[r2SCAN] Ga4ZnIr3Ca2 (P-4m2): lattice constant a = 4.096 Å, lattice constant c = 10.82 Å
[r2SCAN] Cu3Ni4Ti (Fmmm), vanadium dopant on a titanium site, 1 in 4: lattice constant a = 5.148 Å, lattice constant b = 5.151 Å, lattice constant c = 13.59 Å, mean distance from the doped site to its 12 nearest neighbours = 2.494 Å, change in volume per atom = -0.613 %
[r2SCAN] BaB2HfO6 (R-3): lattice constant a = 5.161 Å, lattice constant c = 16.82 Å
[r2SCAN] Ga2CuSc2 (P4/mbm): lattice constant a = 6.482 Å, lattice constant c = 4.223 Å, density = 5.482 g/cm³, mean distance to the nearest neighbour = 2.608 Å, shortest distance between two atoms = 2.509 Å
[r2SCAN] tavorite-type FeSO4F (C2/c) (remark: not the ground state): lattice constant a = 7.350 Å, lattice constant b = 7.081 Å, lattice constant c = 7.343 Å; vs measured: a = 7.365, b = 7.09, c = 7.368 Å (2 K, neutron powder diffraction, on the paper's own axes)
[r2SCAN] NbHfK2O6 (Fm-3m): lattice constant a = 8.145 Å
[r2SCAN] ZnHgMg2S4 (P3m1), thallium dopant on a mercury site (Tl_Hg), 1 in 4: lattice constant a = 3.999 Å, lattice constant c = 13.27 Å, mean distance from the doped site to its 4 nearest neighbours = 2.691 Å, change in volume per atom = 1.342 %
[r2SCAN] CdCaRb2F6 (Fm-3m), indium dopant on a cadmium site (In_Cd), 1 in 4: lattice constant a = 8.898 Å, mean distance from the doped site to its 6 nearest neighbours = 2.250 Å, change in volume per atom = 1.195 %